With DFT-PBEsol, we obtain for tetragonal GdScSb (P4/nmm) a unit-cell edge length a of 4.305 angstrom, a lattice constant c of 8.187 angstrom, a density of 7.089 g/cm3, a mean nearest-neighbor separation of 3.064 angstrom and a smallest interatomic separation of 3.029 angstrom.
Calculations on the Se_Sn defect in orthorhombic Ca2SnO4 (Pbam) (site fraction 1/4) with DFT-r2SCAN yield a unit-cell edge length a of 5.770 angstrom, a unit-cell edge length b of 9.690 angstrom, a lattice constant c of 3.288 angstrom, a mean distance between the dopant and its 6 nearest neighbours of 2.175 angstrom and a per-atom volume change ΔV/V_0 of 0.841 %.
Calculations on triclinic SnGe5S3Te3 (P1) with DFT-PBEsol yield a unit-cell edge length a of 4.098 angstrom, a unit-cell edge length b of 6.811 angstrom and a lattice constant c of 10.95 angstrom.
Calculations on the Bi_Zn defect (site 3 of 4) in rhombohedral BeZn4Te5 (R3m) (site fraction 1/16) with DFT-r2SCAN yield a unit-cell edge length a of 4.301 angstrom, a lattice constant c of 52.87 angstrom, a mean distance between the dopant and its 4 nearest neighbours of 3.035 angstrom and a per-atom volume change ΔV/V_0 of 3.022 %.
With DFT-r2SCAN, we obtain for the Cd_Al defect in purple gold (AuAl2) (site fraction 1/16) a unit-cell edge length a of 6.041 angstrom, a mean distance between the dopant and its 4 nearest neighbours of 2.718 angstrom and a per-atom volume change ΔV/V_0 of 1.741 %.
With DFT-r2SCAN, we obtain for the Mg_In defect (site 2 of 2) in hexagonal PdIn (P6/mmm) (site fraction 1/18) a unit-cell edge length a of 5.599 angstrom, a lattice constant c of 4.475 angstrom, a mean distance between the dopant and its 6 nearest neighbours of 2.754 angstrom and a per-atom volume change ΔV/V_0 of -0.313 %.
With HSE06+D3, we obtain for orthorhombic AgC4N3 (Ima2) a unit-cell edge length a of 7.896 angstrom, a unit-cell edge length b of 10.26 angstrom and a lattice constant c of 6.358 angstrom. When AgC4N3 (Ima2) is measured, a = 8.064, b = 9.777, c = 6.279 Å (single crystal, 100 K, single-crystal X-ray diffraction, on the paper's own axes).
With DFT-r2SCAN, we obtain for the Co_Cu defect (site 2 of 2) in tetragonal Zr2PdNiCu2In2 (P-4m2) (site fraction 1/8) a unit-cell edge length a of 4.518 angstrom, a lattice constant c of 6.443 angstrom, a mean distance between the dopant and its 8 nearest neighbours of 2.796 angstrom and a per-atom volume change ΔV/V_0 of -0.123 %.
Calculations on the Sn_V defect in triclinic MnBiVO5 (P-1) (site fraction 1/4) with DFT-HSE06 yield a unit-cell edge length a of 5.355 angstrom, a unit-cell edge length b of 7.091 angstrom, a lattice constant c of 7.064 angstrom, a mean distance between the dopant and its 4 nearest neighbours of 1.941 angstrom and a per-atom volume change ΔV/V_0 of 1.310 %.
Calculations on TaAu (P4/mmm) with DFT-r2SCAN yield a unit-cell edge length a of 2.885 angstrom, a lattice constant c of 4.157 angstrom, a density of 18.13 g/cm3, a mean nearest-neighbor separation of 2.885 angstrom and a smallest interatomic separation of 2.885 angstrom.
Calculations on tetragonal Co2LiGe (P4/mmm) with DFT-r2SCAN yield a unit-cell edge length a of 2.843 angstrom, a lattice constant c of 5.428 angstrom, a density of 7.473 g/cm3, a mean nearest-neighbor separation of 2.416 angstrom and a mean Li–neighbor distance (14 nearest neighbors) of 2.597 angstrom.
Calculations on the Pb_Bi defect (site 2 of 2) in tetragonal Bi2O2ClBr (P4mm) (site fraction 1/8) with r²SCAN+D3(BJ) yield a unit-cell edge length a of 3.902 angstrom, a lattice constant c of 7.818 angstrom, a mean distance between the dopant and its 4 nearest neighbours of 2.387 angstrom and a per-atom volume change ΔV/V_0 of 0.526 %.
Calculations on the Li_Zn defect in tetragonal Sr2MgZn (P4/mmm) (x_Li = 25%) with DFT-r2SCAN yield a unit-cell edge length a of 3.999 angstrom, a lattice constant c of 8.415 angstrom, a mean distance between the dopant and its 8 nearest neighbours of 3.488 angstrom and a per-atom volume change ΔV/V_0 of 2.171 %.
With r²SCAN+rVV10, we obtain for rhombohedral GeI2 (R-3m) a unit-cell edge length a of 4.222 angstrom, a lattice constant c of 62.15 angstrom, a density of 5.085 g/cm3, a mean nearest-neighbor separation of 3.000 angstrom and a mean layer spacing of 6.905 angstrom.
Calculations on the P_Se defect in rhombohedral Pb4SSeTe2 (R-3m) (site fraction 1/4) with DFT-r2SCAN yield a unit-cell edge length a of 4.425 angstrom, a lattice constant c of 43.65 angstrom, a mean distance between the dopant and its 6 nearest neighbours of 2.962 angstrom and a per-atom volume change ΔV/V_0 of -1.394 %.
With DFT-r2SCAN, we obtain for FeNi2W (P4/mmm) a unit-cell edge length a of 3.499 angstrom and a lattice constant c of 3.758 angstrom.
Calculations on monoclinic Bi3SbSe3Te3 (Cm) with r²SCAN+D3(BJ) yield a unit-cell edge length a of 7.340 angstrom, a unit-cell edge length b of 4.237 angstrom and a lattice constant c of 20.33 angstrom.
Calculations on the As_Si defect (8-fold site) in trigonal Sr3Si5 (P31m) (site fraction 1/15) with DFT-r2SCAN yield a unit-cell edge length a of 7.179 angstrom, a lattice constant c of 4.548 angstrom, a mean distance between the dopant and its 2 nearest neighbours of 2.469 angstrom and a per-atom volume change ΔV/V_0 of -0.268 %.
Calculations on Ti substituting for Ta (site 2 of 7) in Ta15Nb (Cmmm) (1 in 45) with DFT-r2SCAN yield a unit-cell edge length a of 6.639 angstrom, a unit-cell edge length b of 9.306 angstrom, a lattice constant c of 9.350 angstrom, a mean distance between the dopant and its 8 nearest neighbours of 2.877 angstrom and a per-atom volume change ΔV/V_0 of -0.132 %.
Calculations on Zn substituting for Al (5-fold site) in La2Ag2Al3 (C2/m) (1 in 12) with DFT-r2SCAN yield a unit-cell edge length a of 10.94 angstrom, a unit-cell edge length b of 4.618 angstrom, a lattice constant c of 6.857 angstrom, a mean distance between the dopant and its 5 nearest neighbours of 2.716 angstrom and a per-atom volume change ΔV/V_0 of -0.247 %.
Calculations on the Zn_Ga defect in tetragonal ZrGaAl2 (I4/mmm) (site fraction 1/9) with DFT-r2SCAN yield a unit-cell edge length a of 3.915 angstrom, a lattice constant c of 9.113 angstrom, a mean distance between the dopant and its 12 nearest neighbours of 2.918 angstrom and a per-atom volume change ΔV/V_0 of 0.039 %.
With DFT-r2SCAN, we obtain for the Bi_Ti defect (site 3 of 3) in monoclinic Hf2ZrTi3N6 (Cm) (x_Bi = 16.7%) a unit-cell edge length a of 13.89 angstrom, a unit-cell edge length b of 3.189 angstrom, a lattice constant c of 6.339 angstrom, a mean distance between the dopant and its 6 nearest neighbours of 2.371 angstrom and a per-atom volume change ΔV/V_0 of 5.689 %.
With DFT-HSE06, we obtain for hexagonal Sr8Zn6SF27 (P-6) a unit-cell edge length a of 6.887 angstrom and a lattice constant c of 14.49 angstrom.
With DFT-r2SCAN, we obtain for Cr2B (I4/mcm) a unit-cell edge length a of 5.109 angstrom and a lattice constant c of 4.245 angstrom. When it is measured, a = 5.18, c = 4.32 Å (CuAl2 type).
Calculations on Li substituting for Pd (site 2 of 2) in D022 NbPd3 (I4/mmm) (1 in 27) with DFT-r2SCAN yield a unit-cell edge length a of 3.884 angstrom, a lattice constant c of 8.075 angstrom, a mean distance between the dopant and its 12 nearest neighbours of 2.764 angstrom and a per-atom volume change ΔV/V_0 of -0.277 %.
With DFT-PBEsol, we obtain for monoclinic Li2BaCd2Si2 (C2/m) a unit-cell edge length a of 7.774 angstrom, a unit-cell edge length b of 4.476 angstrom, a lattice constant c of 9.010 angstrom, a density of 4.776 g/cm3, a mean nearest-neighbor separation of 2.762 angstrom and a mean Si–neighbor distance (10 nearest neighbors) of 2.977 angstrom.
Calculations on the As_S defect (next to 3 Ag, 2 Ba and 1 Bi) in monoclinic Ba2Ag5BiS6 (C2/m) (x_As = 5.56%) with DFT-r2SCAN yield a unit-cell edge length a of 13.95 angstrom, a unit-cell edge length b of 4.225 angstrom, a lattice constant c of 11.36 angstrom, a mean distance between the dopant and its 6 nearest neighbours of 2.872 angstrom and a per-atom volume change ΔV/V_0 of 0.499 %.
Calculations on cubic AgCuAl6 (Fm-3m) with DFT-r2SCAN yield a unit-cell edge length a of 7.937 angstrom.
With DFT-r2SCAN, we obtain for Ti3B4 (Immm) a unit-cell edge length a of 3.034 angstrom, a unit-cell edge length b of 3.262 angstrom, a lattice constant c of 13.73 angstrom, a density of 4.564 g/cm3, a mean nearest-neighbor separation of 2.020 angstrom and a smallest interatomic separation of 1.767 angstrom. As measured, Ti3B4 (Immm) has a = 3.259, b = 13.73, c = 3.032 Å (powder X-ray diffraction, on the paper's own axes) and a density of 4.558 g/cm³ (X-ray density).
Calculations on Sc2PdZn5 (P21/m) with DFT-PBEsol yield a unit-cell edge length a of 3.497 angstrom, a unit-cell edge length b of 8.983 angstrom and a lattice constant c of 8.508 angstrom.
With DFT-r2SCAN, we obtain for tetragonal La2InGa4Al3 (P-4m2) a unit-cell edge length a of 4.522 angstrom and a lattice constant c of 10.49 angstrom.
With DFT-r2SCAN, we obtain for the Cd_Ge defect in tetragonal Hf2Ge (I4/mcm) (site fraction 1/8) a unit-cell edge length a of 6.646 angstrom, a lattice constant c of 5.305 angstrom, a mean distance between the dopant and its 10 nearest neighbours of 2.850 angstrom and a per-atom volume change ΔV/V_0 of 1.760 %.